SnCu3 in Pm-3m, cubic | LDA | theoretical bandgap energy 0.0 eV; vs experiment: SnCu3 (phase not stated): band gap 0 eV (a metal, no gap)
Hf4SbAs2P(11-20) in P-6m2, hexagonal, 5.6 Å thick film | HSE06 | theoretical bandgap energy 0.0 eV
CoNi2Zn in R-3m, (11-20) surface, 6.3 Å film | HSE06 | theoretical bandgap energy 0.0 eV
In2Ni(010) in Fddd, orthorhombic, 4.7 Å thick film | HSE06 | theoretical bandgap energy 0.0 eV
Ga2PAs, thin (0001)-oriented layer, about 13 Å thick, with indium in place of the outermost gallium | rMGGAC | theoretical bandgap energy 0.0 eV
InK3Br4 in I4/mmm, tetragonal | LDA | theoretical bandgap energy 2.6 eV
AlNi2Nb in P4/mmm, tetragonal | LDA | theoretical bandgap energy 0.0 eV; vs experiment: AlNi2Nb (Heusler, Fm-3m): band gap 0 eV (a metal, no gap)
Co3ZrTi2 in P4/mmm, tetragonal | optB86b-vdW | theoretical bandgap energy 0.0 eV
HgInPSe in R3m, (11-20) surface, 12.6 Å film | HISS | theoretical bandgap energy 1.7 eV
AlGa2InO6(100) in C2/c, monoclinic, 9.3 Å thick film | r2SCAN | theoretical bandgap energy 3.1 eV
Cd2MgS2Te(11-20) in P3m1, trigonal, 10.6 Å thick film | HISS+SOC | theoretical bandgap energy 2.3 eV
SnGaIrCa in Cmc21, orthorhombic | HSE06 | theoretical bandgap energy 0.0 eV
In2Rh3Mg in P-3m1, trigonal | HISS | theoretical bandgap energy 0.0 eV
B1 SrS | HSE06 | theoretical bandgap energy 3.5 eV; vs experiment: band gap 4.1 eV
corundum-type In2O3 in R-3c, rhombohedral | GW (G₀W₀@r²SCAN) | theoretical bandgap energy 2.5 eV; vs experiment: optical gap 3.7 eV (corundum (α))
Hf4VN4 in I4/m, (110) surface, 14.6 Å film | HSE06 | theoretical bandgap energy 0.0 eV